Crystal & Space group & Case & measured & Method & Remark & Result \\
\hline
MoSSe & P-6m2, No. 187 & +1.5% (0001) biaxial strain & - & GFN1-xTB (tight binding) & doubtful: it relaxed to a cell whose proportions differ from the given one's by over 8% & frequency of the lowest Γ-point optical mode (negative values denote imaginary frequencies) 17.13 1/cm \\
open-framework Si (Si24) & - & - & Si (Fd-3m): volume 20.02 Å³/atom (diffraction) & PBE & - & average volume per atom 21.9 Å3/atom \\
tetragonal SrRuO$_{3}$ & I4/mcm, No. 140 & +3% strain applied along the [110] axis & unstrained SrRuO3 (Pnma): ordered moment 1.4 μB (for Ru, neutron powder diffraction) & PBE & - & density of states within about 0.2 eV of the Fermi energy 0.492 states/eV per atom; near-E$_{F}$ spin polarization -31.06 %; largest local spin magnetic moment μ$_{spin}$ 1.280 μB; strain-induced change in total energy 7.303 meV/atom; uniaxial stress (tension positive) 6.078 GPa \\
HfZrGe2O8 & P2 & -1% biaxial strain in the (100) plane & - & r2SCAN & - & unit cell dimension a 5.459 Å; lattice constant b 5.393 Å; lattice parameter c 5.566 Å; crystallographic density D$_{x}$ 6.218 g/cm3; average nearest-neighbor distance 1.903 Å; minimum distance from Hf to its nearest neighbors 2.028 Å \\
Ga3O4 & Fd-3m & +1.6% uniaxial strain along [001], other dimensions held & - & GFN1-xTB (tight binding) & - & strain-induced change in total energy 1.648 meV/atom; uniaxial stress (tension positive) 2.738 GPa \\
BaSrZr2O6 & P4/mmm & at 12 GPa & - & LDA & - & electron band mass 0.45 m₀ \\
Al$_{2}$AsSb & P3m1, No. 156 & +2% (0001) biaxial strain & - & GW (G₀W₀@PBEsol) & - & calculated smallest direct gap 0.809 eV \\
La$_{2}$TiCoO$_{6}$ & Fm-3m, No. 225 & external pressure of 16 GPa & - & PBEsol & - & average volume per atom 10.6 Å3/atom \\
NbPtAl$_{2}$ & I-4m2, No. 119 & - & - & revPBE & - & average volume per atom 16.1 Å3/atom \\
Co$_{4}$InP$_{10}$ & R3m, No. 160 & - & - & PBE & - & largest local spin magnetic moment μ$_{spin}$ 0.000 μB \\
HfNbO4 & #59 & - & - & MACE-MPA-0 (machine-learned potential) & - & frequency of the lowest Γ-point optical mode (negative values denote imaginary frequencies) -137.4 1/cm \\
CaHfO$_{2}$F$_{2}$ & R3m, No. 160 & - & - & SevenNet-l3i5 (machine-learned potential) & - & G$_{VRH}$ 58.36 GPa; Hill-averaged Young's modulus 151.4 GPa; C$_{11}$ 214.0 GPa; C$_{12}$ 105.0 GPa; C$_{13}$ 82.67 GPa; C$_{33}$ 168.2 GPa \\